First-principles data

| crystal | space group | system | functional | remark | result | measured |
|---|---|---|---|---|---|---|
| spinel MoNa2O4 | - | - | PBE+U | - | volume per atom 14.0 Å^3/atom | volume = 13.50 Å³/atom (298 K, diffraction) |
| ClOV | Pmmn | - | RPBE | it relaxed far from the starting structure | ΔH_f -1.72 eV atom⁻¹ | formation enthalpy = -607 kJ/mol (298.15 K) |
| NiCO3 | R-3c | - | BEEF-vdW | - | ΔH_f -1.12 eV atom⁻¹ | formation enthalpy = -664 kJ/mol (298 K) |
| KS4SiYb | P2_1 | - | DFT-HSE06 | - | computed direct band gap 2.14 eV | - |
| LuSi | Cmcm | - | HSEsol | - | ΔH_f -0.89 eV atom⁻¹ | - |
| BaMn2Sb2 | I4/mmm | - | DFT-r2SCAN | - | spin magnetic moment of Mn 4.16 Bohr magnetons | ordered moment = 3.83 μB (tetragonal ThCr2Si2-type, single crystal, for Mn, 6 K, single-crystal neutron diffraction) |
| NiWO4 | P2/c | - | r2SCAN+rVV10 | - | ΔH_f -2.03 eV atom⁻¹ | formation enthalpy = -270.9 kcal/mol (298 K) |
| hexagonal La2O2S | - | - | DFT-r2SCAN | - | cohesive energy E_coh 6.76 eV atom⁻¹ | - |
| tetragonal Na3S4Sb | - | - | HSEsol | the highest of several in any direction | zone-centre longitudinal optic mode frequency 415 cm^-1 | - |
| Ni3Si | Pm-3m | - | rev-vdW-DF2 | - | G (polycrystalline average) 105 GPa; tensile modulus (isotropic) 273 GPa; Poisson's ratio of a randomly oriented polycrystal 0.294; stiffness matrix element C11 320 GPa; stiffness matrix element C12 171 GPa; stiffness matrix element C13 171 GPa | Young's modulus = 139.3 GPa |
| monoclinic O2W | - | - | RPBE | - | lattice parameter along the a axis 5.649 angstrom; b lattice parameter 4.967 angstrom; c 5.741 angstrom; ∠(a, c) 120.84 ° | a = 5.575, b = 4.9, c = 5.663 Å (polycrystal, powder X-ray diffraction, on the paper's own axes) |
| Cu2MgS4Si | Pmn2_1 | on the r2SCAN structure | an optimally tuned hybrid with spin-orbit coupling | - | computed direct band gap 3.44 eV | band gap = 3.2 eV (orthorhombic) |